Within GFN1-xTB (tight binding), HfPt$_{4}$Se$_{9}$Te (space group #156) (remark: doubtful: it relaxed to a cell whose proportions differ from the given one's by over 8%) is found to have a volume of 20.0 Å³/atom.

LiBSe$_{2}$ (space group #122) was studied in LDA, where its volume equals 17.3 Å³/atom.

Within HSEsol, LaCu2Ni3 (space group P6/mmm) is found to have a volume of 14.1 Å³/atom.

Within PET-MAD-S 1.6 (machine-learned potential), InAl$_{2}$P$_{3}$ (space group #156) (+1% biaxial strain in the (0001) plane) is found to have a volume of 22.5 Å³/atom.

Within r²SCAN, Nb$_{2}$Mo$_{3}$ (space group #166) (at 6 GPa) is found to have a volume of 16.1 Å³/atom.

Rb$_{2}$HOCl (space group #11) was studied in HSEsol, where its volume equals 23.4 Å³/atom.

Within PET-MAD-S 1.6 (machine-learned potential), Ba$_{2}$Ca$_{3}$Ge (space group #166) is found to have a volume of 39.6 Å³/atom.

Within GGA-PBEsol, Mg2CdO3 (space group P-3m1) is found to have a volume of 10.6 Å³/atom.

Within GGA-PBEsol, BaTe (barium monotelluride) (space group #194) is found to have a volume of 41.5 Å³/atom. Experiment gives BaTe (Fm-3m) a volume of 42.62 Å³/atom (diffraction).

Cs$_{2}$Na$_{3}$LiSbAs (space group #6) was studied in LDA, where its volume equals 31.8 Å³/atom.

Within LDA, AgAu$_{2}$Al (space group #194) is found to have a volume of 17.1 Å³/atom.

Within r²SCAN, Pt2AuCu5 (space group I4/mmm) is found to have a volume of 13.3 Å³/atom.